Calculated properties

Within MS2, Cd4P2I3 (Pbca) is found to have a lattice constant a of 12.587 Å, a lattice constant b of 13.053 Å and a lattice constant c of 12.720 Å. In the lab, it shows a = 12.654, b = 12.89, c = 12.725 Å (diffraction, on the paper's own axes).